DFT results

With PET-OMat-S (machine-learned potential), we obtain for WMoCo6 (space group P4/mmm) a volume per atom of 11.5 A^3/atom. Calculations on FeCoB2 (space group Amm2) with DFT (PBE) yield a volume per atom of 7.9 A^3/atom. When PdCu3 (Pm-3m) is measured, the volume is 12.56 Å³/atom (diffraction). With DFT (PBE), we obtain for Cu3Au-type PdCu3 a volume per atom of 12.9 A^3/atom. Calculations on Al3GaO6 (space group Cm) (-1.5% equibiaxial strain in (010)) with DFT (PBEsol) yield a volume per atom of 9.5 A^3/atom. Calculations on Zn2InAlO5 (space group P63/mmc) (-1% equibiaxial strain in (0001)) with MACE-MPA-0 (machine-learned potential) yield a volume per atom of 11.7 A^3/atom. With PET-OMAD-S (machine-learned potential), we obtain for CsTlP2S6 (space group Imm2) (+2.4% equibiaxial strain in (100)) a volume per atom of 28.0 A^3/atom. With DFT (PBE), we obtain for Al4HfZrC5 (space group R3m) a volume per atom of 12.0 A^3/atom. Calculations on Bi3Sb5 (space group Cm) (Cm configuration, 42% heteroatomic pairs) with PBE+D3(BJ) yield a volume per atom of 32.4 A^3/atom. With DFT (r2SCAN), we obtain for MgZn3O4 (space group Pm) a volume per atom of 11.8 A^3/atom. With DFT (PBE), we obtain for InAlSb2 (space group P-4m2) (-0.75% equibiaxial strain in (001)) a volume per atom of 33.2 A^3/atom. Calculations on Bi4PO4Br (space group C2/m) with DFT (PBE) yield a volume per atom of 19.9 A^3/atom. With PET-OMAD-S+D3(BJ) (machine-learned potential), we obtain for W4S5Se3 (space group P3m1) (-3% equibiaxial strain in (0001)) a volume per atom of 16.6 A^3/atom. With DFT-LDA, we obtain for CdGe2SnO5 (space group P3m1) (remark: doubtful: it relaxed to a cell whose proportions differ from the given one's by over 8%) a volume per atom of 13.5 A^3/atom. As measured, unstrained SiC (24-layer polytype, R3m) has a volume of 10.37 Å³/atom (diffraction). Calculations on 24R-SiC (space group R3m) (+0.75% axial strain in the [11-20] direction) with Vashishta (force field) yield a volume per atom of 10.4 A^3/atom. Calculations on CuAu-ordered Ga2PAs (space group P-4m2) (-0.5% equibiaxial strain in (001)) with GFN1-xTB (tight binding) yield a volume per atom of 23.1 A^3/atom. Experiment gives Si3N4 (P63/m) a volume of 10.39 Å³/atom (200 K, diffraction). With PBE+D3, we obtain for beta-Si3N4 (space group P63/m) (P63/m starting geometry) a volume per atom of 10.5 A^3/atom. With DFT (r2SCAN), we obtain for TlCuZrN2 (space group P-4m2) a volume per atom of 18.1 A^3/atom. With DFT (PBE), we obtain for TeSO6 (space group R-3) (at a pressure of 4.5 GPa) a volume per atom of 9.9 A^3/atom. Calculations on Sr2CaSn3O9 (space group P4/mmm) (at a pressure of 4.5 GPa) with DFT (r2SCAN) yield a volume per atom of 13.0 A^3/atom. With SevenNet-l3i5 (machine-learned potential), we obtain for ScVZn2 (space group P4/mmm) a volume per atom of 16.1 A^3/atom. With PET-MAD-S 1.6 (machine-learned potential), we obtain for Sn4Si3C (space group P3m1) a volume per atom of 24.7 A^3/atom. Measurements on unstrained MnS (F-43m) find a volume of 21.95 Å³/atom (diffraction). With DFT (PBEsol), we obtain for MnS (space group R-3m) (+1.2% equibiaxial strain in (0001)) a volume per atom of 16.2 A^3/atom. Calculations on Ni3Al4 (space group C2/m) (+1% axial strain in the [001] direction) with PET-OMAD-S (machine-learned potential) yield a volume per atom of 14.1 A^3/atom. Experiment gives ZrCl4 (P2/c) a volume of 27.82 Å³/atom (diffraction). With MACE-MPA-0+D3(BJ) (machine-learned potential), we obtain for ZrCl4 (space group P2/c) a volume per atom of 28.4 A^3/atom.